First-principles data

formula; symmetry; case; method; remark; result; experimental value
Li8ZrO6; R-3; -; PBE; doubtful: it includes the strain energy of another functional's geometry; enthalpy of formation -2.2 eV atom⁻¹; formation enthalpy = -3564.8 kJ/mol (298 K)
wurtzite CdTe; P6_3mc; -; SCAN; doubtful: it includes the strain energy of another functional's geometry; total energy with respect to the NaCl-type structure -167.3 meV atom⁻¹; -
Fe2PtPd; Pmm2; -; PET-OMat-S (machine-learned potential); -; volume 14 Å³ per atom; -
TlBr; -; sheet, +0.8% biaxial strain in its plane; LDA; -; lowest zone-centre optic mode frequency (negative when imaginary) 22.68 cm⁻¹; -
InCrO3; Pna2_1; +0.8% biaxial strain in the (100) plane; MACE-MPA-0 (machine-learned potential); -; volume 11 Å³ per atom; -
24R-SiC; -; -1.2% uniaxial strain along [1-100]; PBE; -; volume 10 Å³ per atom; unstrained SiC (24-layer polytype, R3m): volume = 10.37 Å³/atom (diffraction)
ordered MgS0.4Se0.6; I-4m2; -; PBE; -; compression modulus 49 GPa; -
B1 NaF; -; +1.5% biaxial strain in the (111) plane, other dimensions held; LDA; -; calculated band gap Eg 6.5 eV; unstrained NaF (Fm-3m): band gap = 12.0 eV (298 K, approximate value)
MoSSe; P63mc; -; PBE+D3(BJ); -; hole eff. mass (directional harmonic avg.) 0.795 m0; -
NaBr; Fm-3m; on the lattice of AgBr; r2SCAN; -; electron effective mass m* 0.32 m0; -
MnReS4; P2/m; -; PBEsol; -; calculated band gap Eg 0.0 eV; -
Mo2SSe2Te; P2_1/m; +2.4% biaxial strain in the (001) plane, other dimensions held; vdW-DF-cx; -; electron effective mass m* 0.71 m0; -
LaB2C2; P4/mbm; +2% biaxial strain in the (001) plane; PBE; -; volume 12 Å³ per atom; unstrained LaB2C2 (P4/mbm): volume = 11.55 Å³/atom (diffraction)
VSeTe; -; sheet, +3% uniaxial strain in its plane, at right angles to a shortest lattice vector; PBE; doubtful; WF 5.2 eV; -
Nb2W2Mo; Cm; +3% biaxial strain in the (001) plane, other dimensions held; r2SCAN; -; "mean density of states in a window of roughly ±0.2 eV centred on EF 0.527 states/eV per atom; energy difference ΔE with respect to the unstrained lattice 46.68 meV atom⁻¹; mean biaxial stress (tension positive) 14.38 GPa"; -
La2MoN2O2; P-6m2; at 5 GPa; PBE; doubtful; spin polarization ratio near the Fermi energy -30.29 %; -